Computed values

r²SCAN+rVV10 run on tetragonal Tl2BaSnTe4 [No. 114] finished: computed Eg (direct) = 0.86 eV
HSE06 run on orthorhombic NaLi2Al3(N3)3N3 [No. 31] finished: computed Eg (direct) = 4.18 eV
HSE06 run on GaHfNbO6 [P42nm] finished: computed Eg (direct) = 3.83 eV, crystal density = 7.09 g/cc, energy above the convex hull of competing phases = 62 meV/atom
HSE06 run on monoclinic Bi4WMoO12 [No. 4] finished: computed Eg (direct) = 3.24 eV [lab value: Bi4WMoO12 (alloy, Pca21): band gap 2.59 eV (diffuse reflectance)]
HSE06 run on tetragonal CsHTe [No. 87] finished: computed Eg (direct) = 2.98 eV
HSE06 run on monoclinic boron monosulfide (BS) [No. 12] finished: computed Eg (direct) = 3.02 eV
HSE06 run on rhombohedral magnesium thioaluminate (MgAl2S4) [No. 166] finished: computed Eg (direct) = 3.17 eV [lab value: MgAl2S4 (Pnma): band gap 4.14 eV (single crystal, 300 K, optical energy gap)]
r²SCAN+rVV10 run on trigonal Al2SeS2 [No. 156] finished: computed Eg (direct) = 2.28 eV
HSE06 run on cubic BaSrSi [No. 216] finished: computed Eg (direct) = 0.57 eV
HSE06 run on rhombohedral AlGeSi3Te [No. 166] finished: computed Eg (direct) = 1.80 eV
HSE06 run on CaZn2Si4As6 [P3] finished: computed Eg (direct) = 1.37 eV, computed band gap in the presence of spin-orbit coupling = 1.27 eV
HSEsol run on orthorhombic CdAlSiAs3 [No. 20] finished: computed Eg (direct) = 1.94 eV, computed band gap in the presence of spin-orbit coupling = 1.73 eV, crystal density = 4.72 g/cc, energy above the convex hull of competing phases = 14 meV/atom
HSE06 run on SiSe2 [I-42d] finished: computed Eg (direct) = 3.33 eV
HSE06 run on tetragonal Sr2GaNbO6 [No. 87] finished: computed Eg (direct) = 4.96 eV [lab value: band gap 3.8 eV (powder, diffuse reflectance)]
HSE06 run on LiSiB6 [Cmce] finished: computed Eg (direct) = 2.89 eV
HSE06 run on trigonal Bi2Ta3Nb3S12 [No. 150] finished: computed Eg (direct) = 0.14 eV, crystal density = 6.58 g/cc, energy above the convex hull of competing phases = 3 meV/atom